At the r2SCAN level, a Ba1 Gd1 O3(10-17) slab (R-3c, No. 167) shows a surface energy of 0.76 J/m2.
At the RPBE level, a Lu1 Si1 Ti1(001) slab (P4/nmm, No. 129) shows a ΔE_H (RPBE) of -0.10 eV.
At the r2SCAN level, layered perovskite NaLaTiO4 (nonmagnetic calculation) shows an elastic shear modulus of 55.2 GPa and an elastic modulus of 144 GPa.
According to r2SCAN, YZrMn4Ge4 (P4/mmm) has a cell volume per atom of 17.2 Å^3/atom.
According to r2SCAN, Ce1 Ga3 Pd2 (P6/mmm, No. 191) has a bulk modulus K of 112 GPa.
According to learned potential, on a structure that it relaxed and DFT didn't, an alpha-molybdenum disilicide(110) slab (slab: large) has an E_ads(N) from an ML potential on its own relaxed geometry without DFT relaxation of -1.18 eV, an E_ads(O) from an ML potential on its own relaxed geometry without DFT relaxation of -0.76 eV and a nitrogen adsorption energy minus oxygen adsorption energy from a machine-learning force field (MLFF), on an MLFF-optimised structure not optimised by DFT of -0.42 eV.
At the revTPSS level, B3 Rh7 (P6_3mc, No. 186) shows a cell volume per atom of 11.4 Å^3/atom.
According to r2SCAN, Heusler Co2NbSn has a ΔE_f of -0.13 eV atom⁻¹.
According to r2SCAN, Sr5Rh14B10 (Fmmm) has an elastic shear modulus of 98 GPa and an elastic modulus of 250 GPa.
Measurements on FePt (P4/mmm) find a formation enthalpy of -45.9 kJ/mol (give or take 0.02). According to the RPA on formation and cohesion (on r2SCAN's orbitals), L10 iron platinum has a compound formation energy from RPA total energies of -0.36 eV atom⁻¹ and a RPA atomization energy per atom of 5.26 eV atom⁻¹.
According to r2SCAN, an Al1 Ir2 Nb1(110) slab (Fm-3m, No. 225) (remark: perhaps lowered by a distortion) has a surface energy of 1.36 J/m2.
Measurements on SiO2 (P42/mnm) find an optical gap of 8.75 eV (single crystal, 290 K, optical absorption threshold). According to HSE06, stishovite (silica) (P4_2/mnm, No. 136) has a calculated smallest direct band-gap energy E_g,dir of 7.66 eV.
According to r2SCAN, a neutral missing magnesium atom in Ge6 Mg5 Pr4 (Cmc2_1, No. 36) (remark: 4f moments left out) has a change in total supercell magnetisation on introducing a vacancy of 0.00 μ_B.
According to band alignment in G0W0 (on r2SCAN's bands), a Ba1 Lu2 O4(001) slab (Pnma, No. 62) (remark: about 1.8 eV less on a face of like energy) has a G0W0 ionization potential of 6.30 eV and a G0W0 electron affinity of the most stable surface of 0.92 eV.
According to r2SCAN+rVV10, Nb2 S1 Se2 (P2_1/m, No. 11) has a calculated density of 6.38 g/cc, an energy relative to competing phases of 32 meV/atom, an E_coh of 5.50 eV atom⁻¹ and a DOS(E_F) of 0.36 per eV per atom.
According to r2SCAN, Mn2Ir (Cmcm) has a ħω_p (minimum over directions) of 1.80 eV, a max. eigenvalue of the ω_p tensor of 4.58 eV, a ħω_p,a of 3.70 eV, a b-axis plasma frequency of 1.80 eV, a plasma energy along the c direction of 4.58 eV and a √⟨v_F²⟩ of 3.87 10⁵ m/s.
At the r2SCAN+rVV10 level, ScPS4 (scandium thiophosphate) (P-1, No. 2) shows an elastic shear modulus of 15 GPa and an elastic modulus of 37 GPa.
According to r2SCAN, a Pd5 Se4(10-3) slab (P2_1/c, No. 14) has a surface energy of 0.58 J/m2.
Measurements on La10 O3 Si8 (P6/mmm) find a volume of 23.25 Å³/atom (298 K, diffraction). According to r2SCAN, La10 O3 Si8 (P6/mmm, No. 191) has a cell volume per atom of 23.3 Å^3/atom.
At the HSE06, as a correction to r2SCAN+rVV10 level, a CuAu-ordered Ga2SbAs(100) slab (remark: about 0.5 eV less on a face of like energy) shows an ionization potential from the HSE06 hybrid functional of 4.88 eV and an electron affinity χ of the lowest-energy surface calculated with HSE06 of 4.10 eV.
At the r2SCAN+rVV10 level, the (11-20) surface of PbSnTeSe (R3m) shows a surface energy of 0.44 J/m2.
According to HSE06, Cl6 Fe1 Zr1 (P-31c, No. 163) has a calculated smallest direct band-gap energy E_g,dir of 3.24 eV and a calculated band gap including spin-orbit coupling of 3.24 eV.
At the r2SCAN's bands and phonons, by Fröhlich's formula level, 2H-molybdenum disulfide shows a Fröhlich coupling constant α of the more strongly coupled carrier (r2SCAN phonons) of 0.0.
At the HSE06+D3 level, As4 Cd1 In2 Sn1 (I-42m, No. 121) shows a ΔE_f of -0.21 eV atom⁻¹.